1. triclinic AlI8Ni8O48Pb7 [#1]: HSE mean atomic volume 13.2 Å³/atom
2. tetragonal BeCu2GeTe4 [#82], V_Cu×: r2SCAN+rVV10 net magnetic moment of the vacancy supercell relative to the pristine supercell 0.00 μB
3. brownmillerite-type dicalcium aluminate, (010) facet: r2SCAN+rVV10 ionization potential (semilocal DFT) 6.43 eV, electron affinity at the semilocal level 2.14 eV
4. tetragonal Au5InSi [#123], (001) facet: RPA, on RPBE's structures CO adsorption energy (RPA) 0.19 eV
5. orthorhombic Al2CaF2O8Sr5 [#42]: HSE computed lowest direct bandgap 6.41 eV
6. rhombohedral O12TeY6 [#148], (0001) facet: r²SCAN E_surf 0.97 J/m2
7. tetragonal CdRb2Se4Si [#121], (110) facet: band alignment in G0W0 (on r2SCAN's bands) (remark: about 2.4 eV less on a face of like energy) CBM energy above the H⁺/H₂ redox level at pH 7 (G₀W₀) 3.50 eV
8. monoclinic BeSiTa2 [#11]: r²SCAN enthalpy of formation -0.60 eV/atom
9. monoclinic Co3Pd4 [#12]: r²SCAN mean atomic volume 13.5 Å³/atom
10. monoclinic Hg2MgTe3 [#9]: r²SCAN electronic dielectric permittivity εel (r2SCAN meta-GGA) 9.27
11. InIrO4 [P21/c]: r²SCAN mass density 8.74 g/cm^3, E_hull (compound itself excluded from the hull) 24 meV per atom, cohesive energy (E_coh) 4.70 eV/atom, total density of states (TDOS) at EF 0.16 per eV per atom
12. MgGaO(BO3) [Pnma]: r²SCAN mean atomic volume 9.4 Å³/atom
13. Mg2CdSeS2 [Cmc21], Cu on Mg's site: r2SCAN+rVV10, against HSE06's band edges depth of the donor charge transition level from the CBM 2.99 eV, acceptor ionization energy 1.59 eV, deepest defect level measured from the nearest band edge 1.59 eV
14. alpha-bismuth niobate: DD-r2SCANH with spin-orbit coupling difference between the lowest direct and fundamental band gaps (E_dir − Eg) in DD-r2SCANH 0.09 eV
15. rhombohedral sodium gadolinium sulfide [#166]: r²SCAN largest atom-resolved magnetic moment 6.97 μB, μ_0M_s 0.00 T, E(lowest non-FM order) − E(FM) -2 meV per magnetic atom [lab value: saturation moment per atom 1.8 μB (powder, 0.5 K, SQUID magnetometry)]
16. orthorhombic CPV3 [#63], (130) facet, sites: 1: RPA, on RPBE's structures H adsorption energy (RPA) -0.66 eV
17. Zr3Pd [Cmcm]: r²SCAN mean atomic volume 21.2 Å³/atom
18. tetragonal Cu4In2Sr [#140], (310) facet: r²SCAN (remark: on (310), C next to Sr, H to Cu) E_ads(dissociated CH4, adjacent fragments, r2SCAN) -0.06 eV
19. orthorhombic Cu2PtSc [#59]: r²SCAN mass density 10.46 g/cm^3, E_hull (compound itself excluded from the hull) 47 meV per atom, cohesive energy (E_coh) 4.99 eV/atom, total density of states (TDOS) at EF 0.40 per eV per atom
20. monoclinic BiGaIn2S6 [#11], V_S×, μ_S at the S-rich limit: r2SCAN+rVV10 defect formation enthalpy ΔHf 2.08 eV
21. tetragonal Ca9O2Sn3 [#123]: r2SCAN+rVV10 mass density 3.62 g/cm^3, E_hull (compound itself excluded from the hull) 19 meV per atom, cohesive energy (E_coh) 4.04 eV/atom
22. HgCdO2 [C2/m], (11-1) surface: HSE06, as a correction to r2SCAN+rVV10 ionisation potential at the HSE06 level 5.95 eV, depth of the HSE06 conduction band edge below the vacuum level at the most stable surface 3.99 eV
23. orthorhombic PtS2Y4 [#63]: r2SCAN+rVV10 enthalpy of formation -1.73 eV/atom
24. rhombohedral magnesium hexafluorostannate [#148], (01-12) facet: HSE06, as a correction to r2SCAN+rVV10 ionisation potential at the HSE06 level 12.56 eV, depth of the HSE06 conduction band edge below the vacuum level at the most stable surface 4.74 eV